Simulation summary

HfO (P6̄2m, hexagonal) ([112̄0] axis strained uniaxially by -1%) was studied in HSE06 (remark: doubtful), where its calculated smallest valence-to-conduction band gap at the same k-point equals 0.494 eV. O₅Si₂Zn (C2/c, monoclinic) was studied in r2SCAN, where its calculated smallest valence-to-conduction band gap at the same k-point equals 4.547 eV. Ag₃F₇Ge (R3m, rhombohedral) ([112̄0] axis strained uniaxially by +3%) was studied in PBEsol, where its mean atomic volume equals 13.0 Å3/atom. HKP (P1, triclinic) ([100] axis strained uniaxially by -3%) was studied in r2SCAN (remark: doubtful: it relaxed to a cell whose proportions differ from the given one's by over 8%), where its hole conductivity effective mass (directional harmonic mean) equals 1.986 m_e, its E(ε) − E(0) equals 1.471 meV/atom and its uniaxial stress (+ tensile, − compressive) equals -0.541 GPa. ordered Mg₀.₂Cd₀.₈S₀.₈Te₀.₂ (R3m, rhombohedral) ([0001] axis strained uniaxially by +2.4%) was studied in r2SCAN+SOC, where its E(ε) − E(0) equals 3.085 meV/atom and its uniaxial stress (+ tensile, − compressive) equals 1.575 GPa. Within HSE06, Au₂Cr (I4/mmm, tetragonal) (ε = +2.4% along [001], all other strain components zero) is found to have a calculated electronic band gap of 0.00 eV. Within TM, As₄Ta₃W (Cm, monoclinic) (remark: doubtful: it includes the strain energy of another functional's geometry) is found to have an energy relative to the ordered Cc structure of 0.362 meV/atom. Within r2SCAN, Ni₂Pd₇SbSn₂ (P3̄m1, trigonal) (at a pressure of 8 GPa) is found to have a lattice parameter along the a axis of 4.374 Å, a lattice parameter c of 10.76 Å, a density ρ of 11.38 g/cm3, an avg. NN distance r_NN of 2.648 Å, a shortest Sn nearest-neighbour distance of 2.662 Å and a maximum distance from Sn to its first-shell neighbors of 3.144 Å. AuAg8 (I4/mmm) (+1.5% biaxial strain in the (001) plane) was studied in OFR2, where its density of states within about 0.2 eV of the Fermi energy equals 0.264 states/eV per atom. TiW (I4₁/amd, tetragonal) was studied in MACE-MPA-0 (machine-learned potential), where its mean atomic volume equals 16.2 Å3/atom. Within r2SCAN, AuCu₃S₂ (R32, rhombohedral) ([0001] axis strained uniaxially by +3%) is found to have a mean atomic volume of 19.2 Å3/atom. FeNi₃ (I4/mmm, tetragonal) was studied in r2SCAN, where its net spin moment equals 1.27 μB per atom. In experiments on Fe0.25Ni0.75 (Pm-3m), the saturation moment per atom is 1.22 μB (single crystal, 300 K, atomically ordered, volume magnetization). Within MACE-MPA-0 (machine-learned potential), AlCoIrTi (P4₂22, tetragonal) is found to have a mean atomic volume of 13.6 Å3/atom. RuSiTi (Pnma, orthorhombic) was studied in PBEsol, where its ΔE_f equals -0.85 eV/atom. EuMg₅ (F4̄3m, cubic) was studied in HSE06, where its net spin moment equals 1.19 μB per atom. CCdZnZr₄ (P1̄, triclinic) was studied in MACE-MPA-0 (machine-learned potential) (remark: without LO-TO splitting), where its highest phonon wavenumber at q = 0 (without LO–TO splitting) equals 453 cm-1. Within B1WC, In₂O₇Ti₂ (C2/m, monoclinic) (biaxially strained by -1% in the (001) plane) is found to have a calculated electronic band gap of 4.71 eV. Within PBEsol, AlB₄Mn₂Ta (Pmmm, orthorhombic) is found to have a density of states within about 0.2 eV of the Fermi energy of 0.530 states/eV per atom, a spin polarization around the Fermi energy of 39.40 %, a Voigt–Reuss–Hill shear modulus of 169.0 GPa, a modulus of elasticity (Hill average) of 406.9 GPa, a maximum spin magnetic moment on a single atom of 0.906 μ_B and an isotropic Poisson ratio (VRH) of 0.204. LaNa₂Te₄Y (P2/m, monoclinic) was studied in MACE-MPA-0 (machine-learned potential), where its mean atomic volume equals 33.9 Å3/atom. Within r2SCAN, Co₂VY₂ (Immm, orthorhombic) is found to have a density ρ of 6.333 g/cm3, an avg. NN distance r_NN of 2.543 Å, a lattice parameter along the a axis of 3.684 Å, a length of lattice vector b of 5.519 Å, a lattice parameter c of 8.941 Å and an average nearest-neighbor distance at the 4-coordinate V site of 2.298 Å. GeSc₂Se (P3m1, trigonal) was studied in LDA (remark: doubtful: it includes the strain energy of another functional's geometry), where its ΔE_f equals -1.22 eV/atom. D022 Pt₃V ([001] axis strained uniaxially by -2%) was studied in r2SCAN, where its net spin moment equals 0.26 μB per atom. In experiments on unstrained Pt3V (I4/mmm), the saturation moment per atom is 0.025 μB (4.2 K, high-field magnetization to 150 kOe). Tl2Cu3Se4 (Fmmm) was studied in LDA (remark: doubtful: it includes the strain energy of another functional's geometry), where its ΔE_f equals -0.09 eV/atom. LiBi4Sb3O14 (C2/c) was studied in r2SCAN+D3(BJ), where its lowest optical phonon frequency at Γ (imaginary shown as negative) equals 48.83 cm-1, its direction-averaged optical dielectric constant equals 4.995 and its direction-averaged n(0) equals 2.235.